Crystal & Symmetry & System & Theory & Atomic volume [Å³ per atom] & measured \\
\hline
KAsS2 & P-3m1 & - & DFT-r2SCAN & 23.1 & - \\
GeRu$_2$Zr & Fm-3m, cubic & - & DFT-PBEsol & 15.0 & - \\
Co$_4$FeMn & P6/mmm, hexagonal & -1.2% axial strain in the [0001] direction & SevenNet-0 (machine-learned potential) & 11.0 & - \\
In4As2NP & Cm & +2% uniaxial strain along [001] & DFT-r2SCAN & 24.3 & - \\
BaGeInZn$_2$ & Imm2, orthorhombic & - & AM05 & 22.8 & - \\
Heusler Co2MnGa & Fm-3m & +1.5% uniaxial strain along [111] & PET-OMat-S (machine-learned potential) & 11.6 & - \\
MoSSe$_3$Ta & P3m1, trigonal & - & r²SCAN+D3(BJ) & 20.6 & - \\
Pd2AgZn & Fm-3m & at 16 GPa & HISS & 13.9 & - \\
AlPt & P3m1, trigonal & - & DFT-r2SCAN & 15.2 & - \\
GaBNP & P3m1 & -3.6% biaxial strain in the (0001) plane & DFT-PBEsol & 11.0 & - \\
HgP$_2$ & Pna2$_1$, orthorhombic & - & optB88-vdW & 23.3 & - \\
ordered CdS$_{0.5}$Se$_{0.5}$ & R3m, rhombohedral & - & DFT-PBEsol & 26.5 & - \\
CdNiRhTl & F-43m, cubic & - & DFT-HSE06 & 16.2 & - \\
CuGaSeTe & I2$_1$2$_1$2$_1$, orthorhombic & - & PET-OMAD-S (machine-learned potential) & 24.1 & - \\
ordered HgS$_{0.75}$Se$_{0.25}$ & P3m1, trigonal & - & TPSS & 28.0 & - \\
HgMgS$_4$Zn$_2$ & R3m, rhombohedral & biaxially strained by -2.4% in the (0001) plane & r²SCAN+D4 & 21.0 & - \\
Ag$_2$PbS$_3$ & Cmc2$_1$, orthorhombic & - & DFT-PBEsol & 24.6 & - \\
As$_4$SiSnZn$_2$ & I-4, tetragonal & - & DFT-r2SCAN & 23.3 & - \\
La$_2$O$_9$SiTi$_2$ & C2/m, monoclinic & - & DFT-r2SCAN & 12.5 & volume = 12.42 Å³/atom (diffraction) \\
N$_2$NbW$_2$Zr & Amm2, orthorhombic & - & MACE-MPA-0 (machine-learned potential) & 13.7 & - \\
SrLaNi4 & F-43m & - & DFT (LDA) & 15.3 & - \\
PSb$_3$Sn$_2$Zn$_2$ & C2, monoclinic & - & PET-OMAD-S (machine-learned potential) & 28.5 & - \\
La$_6$OSTe$_4$ & C2/m, monoclinic & at p = 4 GPa & PET-MAD-S 1.6 (machine-learned potential) & 27.8 & - \\
GaInNiZr$_6$ & P-6, hexagonal & - & DFT-r2SCAN & 20.8 & - \\